Computed values

AM05 predicts that AuAg3In3Ga (Amm2) has a N(E) within ~0.2 eV of E_F of 0.301 states/eV per atom.

RPBE predicts that Si5C3Ge2 (P3m1) has a N(E) within ~0.2 eV of E_F of 0.212 states/eV per atom.

DFT-PBE predicts that YTi3N4 (Pm-3m) has a N(E) within ~0.2 eV of E_F of 0.435 states/eV per atom, a Voigt–Reuss–Hill shear modulus of 158.5 GPa, a Hill Young's modulus E_H of 386.7 GPa, a C11 of 482.2 GPa, a C12 of 103.7 GPa and a C44 of 140.8 GPa.

DFT-PBEsol gives CoPtNi2 (R-3m) a N(E) within ~0.2 eV of E_F of 1.223 states/eV per atom, an average electron speed at the Fermi level of 3.056 10⁵ m/s, a spin polarization around the Fermi energy of -71.51 % and a max. atomic spin moment m_s of 1.777 μB.

DFT-PBE predicts that Ag4CuAuIn2 (Pmm2) (in the unit cell of Ag4CuNiIn2) has a N(E) within ~0.2 eV of E_F of 0.307 states/eV per atom.

PW91 predicts that PtNi2Si6 (P-3m1) (in the unit cell of CoNi2Si6) has a N(E) within ~0.2 eV of E_F of 0.263 states/eV per atom.

DFT (r2SCAN) predicts that PtHg (P4/mmm) has a N(E) within ~0.2 eV of E_F of 0.259 states/eV per atom, an average electron speed at the Fermi level of 10.93 10⁵ m/s, a Voigt–Reuss–Hill shear modulus of 34.70 GPa, a Hill Young's modulus E_H of 97.15 GPa, a C11 of 226.8 GPa and a C12 of 115.5 GPa.

RPBE predicts that Al2Cu (P-3m1) (-1.2% biaxial strain in the (0001) plane) has a N(E) within ~0.2 eV of E_F of 0.223 states/eV per atom and an average electron speed at the Fermi level of 10.86 10⁵ m/s.

DFT (LDA) gives Th2Sn3Bi3 (R-3m) (remark: doubtful) a N(E) within ~0.2 eV of E_F of 0.683 states/eV per atom.

PBE+D3(BJ) predicts that BiVC2 (P3m1) has a N(E) within ~0.2 eV of E_F of 0.492 states/eV per atom.

TPSS predicts that AuInClBr (Amm2) (remark: doubtful) has a N(E) within ~0.2 eV of E_F of 0.028 states/eV per atom.

DFT (r2SCAN) gives TaNbC2 (R-3m) (+2.25% [0001] uniaxial strain) a N(E) within ~0.2 eV of E_F of 0.330 states/eV per atom, an average electron speed at the Fermi level of 7.676 10⁵ m/s, an energy difference ΔE with respect to the unstrained lattice of 8.029 meV atom⁻¹ and a tension-positive uniaxial stress of 10.34 GPa.

DFT-PBE gives TiPtSi2 (P21/m) (+1.5% biaxial strain in the (001) plane) a N(E) within ~0.2 eV of E_F of 0.337 states/eV per atom.

DFT-PBE predicts that Fe2Si (P-3m1) has a N(E) within ~0.2 eV of E_F of 0.568 states/eV per atom, a spin polarization around the Fermi energy of 55.70 % and a max. atomic spin moment m_s of 2.565 μB.

rSCAN predicts that Ti2NbN3 (P-3m1) (in the unit cell of Zr2NbN3) has a N(E) within ~0.2 eV of E_F of 0.555 states/eV per atom.

WC gives AuPd3 (Pm-3m) (in the unit cell of AuAg3) a N(E) within ~0.2 eV of E_F of 1.389 states/eV per atom.

DFT (LDA) predicts that TaNb3As2N2 (Pmm2) has a N(E) within ~0.2 eV of E_F of 0.210 states/eV per atom.

RPBE+SOC gives a sheet of TaSnTe4 (+1% biaxial strain in its plane) (remark: doubtful) a N(E) within ~0.2 eV of E_F of 0.305 states/eV per atom.

DFT-PBEsol gives WTiO4 (Cmmm) (+3% biaxial strain in (010), no Poisson relaxation) a N(E) within ~0.2 eV of E_F of 0.676 states/eV per atom, an energy difference ΔE with respect to the unstrained lattice of 38.19 meV atom⁻¹ and an avg. in-plane stress (+ = tension) of 17.52 GPa.

DFT (r2SCAN) predicts that YCo4Si (P-6m2) has a N(E) within ~0.2 eV of E_F of 0.723 states/eV per atom, a spin polarization around the Fermi energy of -41.88 % and a max. atomic spin moment m_s of 1.841 μB. When YCo4Si (hexagonal CaCu5-type, P6/mmm) is measured, the ordered moment is 0.56 μB (for Co, 5 K, powder neutron diffraction).

DFT (LDA) predicts that TiTaSiGe (Pmmm) (-1% [100] uniaxial strain) has a N(E) within ~0.2 eV of E_F of 0.472 states/eV per atom.

DFT-PBE gives ZnCNi3 (Pm-3m) (in the unit cell of MgCNi3) a N(E) within ~0.2 eV of E_F of 0.861 states/eV per atom, a max. atomic spin moment m_s of 0.000 μB, a polarization-averaged intraband plasma energy of 3.400 eV and a directionally averaged resistivity–mean free path product of 11.26 10⁻¹⁶ Ω m².

RPBE gives CoPd2Ni (P4/mmm) (+3% biaxial strain in the (110) plane) a N(E) within ~0.2 eV of E_F of 1.682 states/eV per atom, a spin polarization around the Fermi energy of -82.52 % and a max. atomic spin moment m_s of 2.069 μB.

rev-vdW-DF2 gives MgCuO2 (P4mm) a N(E) within ~0.2 eV of E_F of 0.180 states/eV per atom and an average electron speed at the Fermi level of 6.391 10⁵ m/s.